Task: estimate the Tersoff (force field) result for ordered Ge0.75Si0.25 [P3m1] ((0001)-plane biaxial strain: -3%).
Answer: volume 20.9 Å³ per atom

Q: What does LAK give for Hf2ZrGeO8 [Cmmm]?
A: The calculated smallest direct gap is 3.212 eV.

Q: What does DFT-PBE give for β-gallia (remark: without LO-TO splitting)?
A: The top optical phonon is 710 cm⁻¹.
Measurements on it find a highest zone-centre phonon of 767 cm⁻¹ (at room temperature, by Raman scattering, on a single crystal).

Task: estimate the DFT-PBEsol result for a two-dimensional (2D) nanosheet of CGT (both in-plane lattice constants changed by -1.2%).
Answer: net moment 0.60 μB per atom

Task: estimate the DFT-PBEsol result for Ba2ScTaO6 [Pmm2].
Answer: longest distance from O to its first shell of neighbours 2.189 Å

Q: What does PET-OMat-S (machine-learned potential) give for GaB3P4 [Amm2] (Ima2 ordering)?
A: The volume is 13.9 Å³ per atom.

Q: What does GFN1-xTB (tight binding) give for rutile (titania) ((001)-plane biaxial strain: +1.5%)?
A: The hole mass (harmonic mean over directions) is 0.892 m_e, the energy relative to the unstrained cell is 2.885 meV/atom and the mean in-plane stress, positive in tension is 3.226 GPa.
Experimentally, unstrained TiO2 (anatase, I41/amd) has a hole mass of 0.8 m_e.

Q: What does SevenNet-l3i5+D3(BJ) (machine-learned potential) give for Sr2TiHfO6 [I4/m]?
A: The lowest optical phonon at the zone centre (negative if imaginary) is -38.17 cm⁻¹.

Q: What does DFT-PBE give for Pd2Ge [P63/mmc] (under 12 GPa)?
A: The calculated band gap is 0.00 eV.

Task: estimate the DFT-PBEsol result for La2LuScO6 [P-6m2].
Answer: density 6.440 g/cm³, mean distance to the nearest neighbour 2.166 Å, lattice constant a 3.765 Å, lattice constant c 12.47 Å and mean distance from the La site to its 6 nearest neighbours 2.406 Å

Q: What does DFT (LDA) give for Li3CrS4 [P-43m]?
A: The net moment is 0.12 μB per atom.

Task: estimate the HSE06@PBE result for tetragonal perovskite potassium niobium oxide (uniaxial strain ε = -1% along [100]).
Answer: calculated smallest direct gap 4.387 eV

Task: estimate the MACE-MPA-0 (machine-learned potential) result for LaAl2C [P6222].
Answer: lowest optical phonon at the zone centre (negative if imaginary) 57.96 cm⁻¹

Q: What does DFT-PBE give for BaPt2S3 [P41212] ((001)-plane biaxial strain: -1.6%)?
A: The lattice constant a is 6.757 Å, the lattice constant c is 12.57 Å, the density is 7.220 g/cm³, the mean distance to the nearest neighbour is 2.472 Å, the shortest distance from Pt to its first shell of neighbours is 2.305 Å and the longest distance from Pt to its first shell of neighbours is 2.349 Å.
Measurements on unstrained BaPt2S3 (P41212) find a = 6.765, c = 12.349 Å (diffraction).

Q: What does DFT-PBEsol give for BaEuTi2O6 [P4/mmm]?
A: The volume is 12.1 Å³ per atom.

Task: estimate the MACE-MPA-0 (machine-learned potential) result for Sr2LaTaP4 [C2/m].
Answer: energy of formation -1.03 eV per atom